With r2SCAN+U, we obtain for Zn2W3O8 [P213] an atomic volume of 11.8 Å3/atom.
With HSE06, we obtain for KAl3GeAs2 [Ama2] an atomic volume of 25.3 Å3/atom.
Calculations on LaNi4Pd8 [I4/mmm] with r2SCAN yield an atomic volume of 15.0 Å3/atom.
With r2SCAN, we obtain for Rb2Na2Se [R-3m] an atomic volume of 44.8 Å3/atom.
With r2SCAN, we obtain for HfTa2O6 [P42/mnm] an atomic volume of 12.1 Å3/atom.
Calculations on CaAl2SiS6 [P4/ncc] with r2SCAN yield an atomic volume of 23.4 Å3/atom.
Experiment gives CaTa4O11 (P6322) a volume of 12.84 Å³/atom (diffraction). Calculations on CaTa4O11 [P6322] with r2SCAN yield an atomic volume of 12.9 Å3/atom.
Calculations on NaBiSe2 [P41212] with r2SCAN+rVV10 yield an atomic volume of 26.4 Å3/atom.
With r2SCAN, we obtain for BaAcH4 [P4/mmm] an atomic volume of 18.8 Å3/atom.
In experiments on BiOCl (P4/nmm), the volume is 18.49 Å³/atom (293 K, diffraction). Calculations on tetragonal BiOCl with r2SCAN+rVV10 yield an atomic volume of 18.6 Å3/atom.
With r2SCAN, we obtain for BiCuO2 [P21/m] an atomic volume of 16.2 Å3/atom.
With r2SCAN, we obtain for GeB4O8 [C2] an atomic volume of 9.2 Å3/atom.